Simulation summary

With PBE0@PBE, we obtain for yttrium trifluoride (YF3) [Pm-3m, No. 221] a calculated widest gap near the Fermi level of 10.12 eV and a calculated gap between filled and empty levels of 10.12 eV. With DFT-PBEsol, we obtain for the Br_S defect in lithium sulphide (Li2S) [Immm, No. 71] ((110)-oriented, in-plane biaxial strain of +3.6%, 1 of 8 sites doped) a calculated widest gap near the Fermi level of 2.826 eV and a calculated gap between filled and empty levels of 0.000 eV. With DFT (LDA), we obtain for AlBNP [P-6m2, No. 187] ((0001) biaxial strain ε_∥ = +1.5%, ordered-cell indexing) a calculated widest gap near the Fermi level of 0.499 eV and a calculated gap between filled and empty levels of 0.499 eV. Calculations on ordered KBr0.75Cl0.25 [Im-3m, No. 229] with r2SCAN0 yield a calculated widest gap near the Fermi level of 6.653 eV and a calculated gap between filled and empty levels of 6.653 eV. Calculations on the neutral P_As defect (site 1 of 5) in Ga6PAs5 [P3m1, No. 156] (supercell of 36 atoms) with PBE0@PBE yield a calculated widest gap near the Fermi level of 2.070 eV and a calculated gap between filled and empty levels of 2.070 eV. Calculations on the neutral Se_S defect in MoSSe [P-6m2, No. 187] (supercell of 24 atoms) with DFT-HSE06 (remark: doubtful: the step to a band edge, which was taken from another method's bands, may not hold here) yield a calculated widest gap near the Fermi level of 1.205 eV and a calculated gap between filled and empty levels of 1.205 eV. As measured, MoSSe (P3m1) has a band gap of 1.96 eV (film, 1 layer, 13 K, scanning tunnelling spectroscopy). With DFT-r2SCAN, we obtain for Ge2SnSiO8 [P1, No. 1] a calculated widest gap near the Fermi level of 4.063 eV and a calculated gap between filled and empty levels of 4.063 eV. With DFT-PBE, we obtain for 2H-tungsten diselenide (+1% biaxial strain in the (0001) plane) a calculated widest gap near the Fermi level of 0.854 eV and a calculated gap between filled and empty levels of 0.854 eV. In experiments on unstrained WSe2 (P63/mmc), the band gap is 1.25 eV (an indirect gap, at an unstated temperature). With r2SCAN+rVV10, we obtain for ReSTe [I-4m2, No. 119] a calculated widest gap near the Fermi level of 0.276 eV and a calculated gap between filled and empty levels of 0.276 eV. Calculations on Sb substituting for Te in a sheet of MoTe2 (12.5% Sb) with SCAN (remark: doubtful: the moment doesn't fit the electron count, so bands are partly filled on this k-mesh) yield a calculated widest gap near the Fermi level of 0.846 eV and a calculated gap between filled and empty levels of 0.000 eV. With DFT-HSE06, we obtain for SnSi5C6 [P3m1, No. 156] a calculated widest gap near the Fermi level of 1.562 eV and a calculated gap between filled and empty levels of 1.562 eV. Calculations on the neutral V_O defect (next to 2 Ga and 1 In) in InGaAl2O6 [P1, No. 1] (supercell of 30 atoms) with HSE06@PBE yield a calculated widest gap near the Fermi level of 3.107 eV and a calculated gap between filled and empty levels of 3.107 eV. Calculations on WMo3Se2Te6 [Pmm2] with rev-vdW-DF2 yield a calculated widest gap near the Fermi level of 0.654 eV and a calculated gap between filled and empty levels of 0.654 eV. Calculations on HfSn4S10 [P-3m1, No. 164] with PBE+D3(BJ) yield a calculated widest gap near the Fermi level of 1.064 eV and a calculated gap between filled and empty levels of 1.064 eV. With revPBE+D3(BJ), we obtain for the Br_Te defect in B1 calcium telluride (substituted fraction x = 1/16) a calculated widest gap near the Fermi level of 1.681 eV and a calculated gap between filled and empty levels of 0.000 eV. Measurements on undoped CaTe (Fm-3m) find an optical gap of 4.1 eV. With DFT-r2SCAN, we obtain for InGaPAs [R3m, No. 160] a calculated widest gap near the Fermi level of 0.446 eV and a calculated gap between filled and empty levels of 0.446 eV. Calculations on Cd2ZnS3 [P3m1, No. 156] with DFT-HSE06 yield a calculated widest gap near the Fermi level of 2.270 eV and a calculated gap between filled and empty levels of 2.270 eV. With GFN1-xTB (tight binding), we obtain for Sb substituting for Si (site 1 of 3) in 6H-SiC [P63mc] (5.56% Sb) a calculated widest gap near the Fermi level of 1.676 eV and a calculated gap between filled and empty levels of 0.000 eV. When undoped SiC (6H, P63mc) is measured, the band gap is 3.0 eV (300 K). With HSE06@PBE, we obtain for the neutral S_Se defect in SnSeS [Imma, No. 74] (supercell of 24 atoms) a calculated widest gap near the Fermi level of 1.166 eV and a calculated gap between filled and empty levels of 1.166 eV. Experiment gives SnSeS (alloy, P-3m1) a band gap of 1.59 eV (nanostructure, diffuse reflectance). Calculations on SnGe3Si2N8 [Pm, No. 6] with HSE06@PBE yield a calculated widest gap near the Fermi level of 3.592 eV and a calculated gap between filled and empty levels of 3.592 eV. Calculations on AlGaO3 [P-1, No. 2] with HSE06@PBE yield a calculated widest gap near the Fermi level of 5.166 eV and a calculated gap between filled and empty levels of 5.166 eV. Experiment gives AlGaO3 (alloy, R-3c) a band gap of 6.45 eV (film, XPS energy-loss onset). With HSE06+D3(BJ)-ATM, we obtain for the neutral V_O defect (site 1 of 7) in Mg2Zn5O7 [R3m, No. 160] (supercell of 42 atoms) a calculated widest gap near the Fermi level of 1.715 eV and a calculated gap between filled and empty levels of 1.715 eV. Calculations on the Ni_Al defect in CuPt-ordered Ga0.5Al0.5As (substituted fraction x = 1/7) with DFT-HSE06 yield a calculated widest gap near the Fermi level of 0.688 eV, a calculated gap between filled and empty levels of 0.497 eV and a largest spin moment on one atom of 1.365 μB. With DFT-PBEsol, we obtain for the Ti_B defect in wurtzite boron nitride (substituted fraction x = 1/24) a calculated widest gap near the Fermi level of 2.984 eV and a calculated gap between filled and empty levels of 0.000 eV. When undoped BN (phase not stated) is measured, the band gap is 6.0 eV.